Simulation summary

HSE06 run on zirconium tin oxide ZrSnO₄ in C2/m, no. 12 finished: calculated density = 5.274 g/cc, average nearest-neighbor distance = 1.990 angstrom, lattice parameter a = 13.09 angstrom, lattice parameter b = 3.972 angstrom, lattice parameter c = 6.949 angstrom, angle β between the conventional lattice vectors a and c = 107.3 °
HSE06 run on cubic perovskite cesium calcium chloride finished: calculated density = 2.874 g/cc, average nearest-neighbor distance = 2.948 angstrom, lattice parameter a = 5.444 angstrom, average of the 6 shortest interatomic distances from the Ca site = 2.722 angstrom; vs experiment: density 2.9 g/cm³, a = 5.399 Å (cubic perovskite, 260 K, neutron powder diffraction)
r2SCAN run on ordered Cs₁.₅K₀.₅Se in P4̄m2, no. 115 finished: calculated density = 3.470 g/cc, average nearest-neighbor distance = 3.574 angstrom, lattice parameter a = 5.865 angstrom, lattice parameter c = 8.286 angstrom, average of the 8 shortest interatomic distances from the Se site = 3.591 angstrom
r2SCAN run on indium aluminum arsenide In₅Al₂As₇ in R3m, no. 160 finished: calculated density = 5.100 g/cc, average nearest-neighbor distance = 2.558 angstrom, lattice parameter a = 4.230 angstrom, lattice parameter c = 72.65 angstrom, average of the 4 shortest interatomic distances from the As site = 2.593 angstrom
HSE06+D3 run on TiN2O6F2 in P-3 finished: calculated density = 2.824 g/cc, average nearest-neighbor distance = 1.396 angstrom, lattice parameter a = 4.604 angstrom, lattice parameter c = 6.724 angstrom, average of the 4 shortest interatomic distances from the N site = 1.348 angstrom
r2SCAN run on magnesium zirconium carbide MgZr₂C in R3m, no. 160 finished: calculated density = 4.749 g/cc, average nearest-neighbor distance = 2.548 angstrom, lattice parameter a = 3.330 angstrom, lattice parameter c = 23.89 angstrom, average of the 3 shortest interatomic distances from the Zr site = 2.289 angstrom
r2SCAN run on LaYPd₂Ga₂ intermetallic in P3̄m1, no. 164 finished: calculated density = 7.509 g/cc, average nearest-neighbor distance = 2.788 angstrom, lattice parameter a = 4.490 angstrom, lattice parameter c = 7.347 angstrom, average of the 12 shortest interatomic distances from the Y site = 3.056 angstrom
r2SCAN run on ordered NaCl₀.₇₅Br₀.₂₅ in Pm3̄m, no. 221 finished: calculated density = 2.491 g/cc, average nearest-neighbor distance = 2.851 angstrom, lattice parameter a = 5.702 angstrom, average distance between Na and its 6 nearest neighbours = 2.851 angstrom
r²SCAN+D3(BJ) run on SSeV in P6₃mc, no. 186 finished: calculated density = 4.712 g/cc, average nearest-neighbor distance = 2.395 angstrom, lattice parameter a = 3.321 angstrom, lattice parameter c = 11.95 angstrom, average of the 6 shortest interatomic distances from the V site = 2.421 angstrom
r²SCAN+D3(BJ) run on yttrium scandium sulfide YScS₃ in C2/m, no. 12 finished: calculated density = 3.296 g/cc, average nearest-neighbor distance = 2.560 angstrom, lattice parameter a = 19.07 angstrom, lattice parameter b = 3.865 angstrom, lattice parameter c = 6.717 angstrom, angle β between the conventional lattice vectors a and c = 110.5 °; vs experiment: YScS3 (orthorhombic, Pna21): density 3.63 g/cm³ (single crystal, X-ray density)
r2SCAN run on TiPtCu in P4/nmm finished: calculated density = 11.66 g/cc, average nearest-neighbor distance = 2.584 angstrom, lattice parameter a = 3.281 angstrom, lattice parameter c = 8.109 angstrom, average of the 14 shortest interatomic distances from the Cu site = 2.830 angstrom
r2SCAN run on Ge2BiSbTe5 in Cm finished: calculated density = 6.285 g/cc, average nearest-neighbor distance = 2.815 angstrom, lattice parameter a = 13.71 angstrom, lattice parameter b = 6.132 angstrom, lattice parameter c = 9.690 angstrom, angle β between the conventional lattice vectors a and c = 133.8 °
r2SCAN run on AlGaHgSeTe₃ in P1, no. 1 finished: calculated density = 5.777 g/cc, average nearest-neighbor distance = 2.561 angstrom, lattice parameter a = 6.121 angstrom, lattice parameter b = 6.162 angstrom, lattice parameter c = 7.184 angstrom, average distance between Te and its 3 nearest neighbours = 2.702 angstrom
r2SCAN run on Cr2S3 in R-3c finished: calculated density = 3.886 g/cc, average nearest-neighbor distance = 2.389 angstrom, lattice parameter a = 6.037 angstrom, lattice parameter c = 16.26 angstrom, average of the 4 shortest interatomic distances from the S site = 2.407 angstrom; vs experiment: Cr2S3 (phase not stated): density 3.8 g/cm³
r2SCAN run on Y₃ZnHgIn intermetallic in I4/mmm, no. 139 finished: calculated density = 7.176 g/cc, average nearest-neighbor distance = 3.162 angstrom, lattice parameter a = 5.138 angstrom, lattice parameter c = 22.70 angstrom, average distance between Zn and its 14 nearest neighbours = 3.371 angstrom, average distance between Hg and its 14 nearest neighbours = 3.374 angstrom
PBEsol run on KBC in P-6m2 finished: calculated density = 3.038 g/cc, average nearest-neighbor distance = 2.043 angstrom, lattice parameter a = 2.845 angstrom, lattice parameter c = 4.828 angstrom, average of the 18 shortest interatomic distances from the K site = 2.895 angstrom